Computed values

| formula | symmetry | case | functional | remark | result | lab value |
|---|---|---|---|---|---|---|
| γ-tin nitride | - | neutral Sn vacancy defect (Vac_{Sn}) (6-fold site), 28-atom simulation cell, Sn-rich chemical potentials | PBE | - | defect formation enthalpy ΔH_f 7.2 eV | - |
| beta-PdZn | P4/mmm | - | PET-MAD-S 1.6 (machine-learned potential) | - | E_f -0.6 eV/atom | - |
| Cd2Zn3S4Se (11-20) | R3m | film thickness 5.9 Å | LDA | - | E_vac − E_VBM 6.0 eV | - |
| HfTiGe2Si2 (110) | F222 | film thickness 6.4 Å | r2SCAN | - | average nearest-neighbor distance ⟨d_NN⟩ 2.505 Å; z_max − z_min of the slab's atomic positions 6.125 Å; minimum nearest-neighbour distance 2.422 Å | - |
| Li3Ag2F5 | Immm | - | SevenNet-0 (machine-learned potential) | doubtful: it relaxed to a cell whose proportions differ from the given one's by over 8% | Γ-point frequency of the computational cell's topmost phonon branch 425.4 1/cm | - |
| Si2N2O | Cmc21 | Cl substituting for O, 1 in 6 | PBEsol | - | net spin magnetic moment per cell 0.999 μ_B; largest atomic spin magnetic moment 0.157 μ_B | - |
| hexagonal close-packed magnesium | - | substitutional Si dopant (Si_{Mg}), 4.17% Si-doped | PBEsol | - | DOS near E_F (about ±0.4 eV) 0.399 states/eV per atom | - |
| full-Heusler VMn2Si (110) | - | film thickness 5.9 Å | CHGNet 0.3.0 (machine-learned potential) | - | specific surface energy 1.4 J m-2 | - |
| Hf3CoPd2Ge3 | Amm2 | (010) surface, 17.7 Å film | LDA | - | DOS near E_F (about ±0.2 eV) 0.535 states/eV per atom | - |
| Ni3Fe | - | (111) film, about 8 Å thick | PBEsol | - | net magnetization 1.2 μB/atom | - |
| WGeSi | I4mm | (100) surface, 9.8 Å film | r2SCAN+SOC | - | DOS near E_F (about ±0.2 eV) 0.527 states/eV per atom | - |
| GeZrO4 (100) | Cmmm | film thickness 9.8 Å | r2SCAN | - | E_vac − E_CBM 6.8 eV | - |
| AgPt3Au2 | C2 | - | r2SCAN | - | E_f 0.0 eV/atom | - |
| tantalum nitride | P-62m | - | LDA | - | length of lattice vector a 5.148 Å; length of lattice vector c 2.876 Å; theoretical density 14.71 g/cm³; average nearest-neighbor distance ⟨d_NN⟩ 2.063 Å; minimum nearest-neighbour distance 2.025 Å | a = 5.191, c = 2.906 Å (ε, hexagonal), density = 13800 kg/m³ (ε, hexagonal) |
| potassium chloride (110) | - | film thickness 6.6 Å | PET-OMat-S+D3(BJ) (machine-learned potential) | - | specific surface energy 0.4 J m-2 | KCl (Fm-3m): mean surface energy = 0.11 J/m² (298 K) |
| Pb3SSeTe | P3m1 | - | PET-OMAD-S (machine-learned potential) | - | E_f -0.5 eV/atom | - |
| tantalum pentoxide (110) | Cmmm | film thickness 11.1 Å | PBE | - | E_vac − E_VBM 6.5 eV | - |
| Ni2CuAl | Pmm2 | - | RPBE | - | DOS near E_F (about ±0.4 eV) 0.628 states/eV per atom | - |
| chalcopyrite silver aluminum telluride (110) | - | film thickness 6.6 Å | HSE06@PBE | - | calculated smallest direct gap 1.240 eV | bulk AgAlTe2 (I-42d): band gap = 2.35 eV |
| orthorhombic lithium magnesium nitride (001) | - | film thickness 10.0 Å | MACE-MPA-0+D3(BJ) (machine-learned potential) | - | specific surface energy 2.2 J m-2 | - |
| Zn2PI | R3m | 2D form, 2-layer-thick film | r2SCAN+D3(BJ) | doubtful | E_vac − E_VBM 4.0 eV | - |
| PtNi2Al3 | Cmmm | (100) surface, 6.2 Å film | PBEsol | - | DOS near E_F (about ±0.2 eV) 0.460 states/eV per atom | - |
| HfO2 | Pca21 | Ti substituting for Hf, 1 in 8 | PET-OMat-S (machine-learned potential) | - | energy of substitution 2.0 eV | - |
| HfSiO4 | Cmmm | (010) surface, 9.8 Å film | BLYP | doubtful: it includes the strain energy of another functional's geometry | specific surface energy 1.2 J m-2 | - |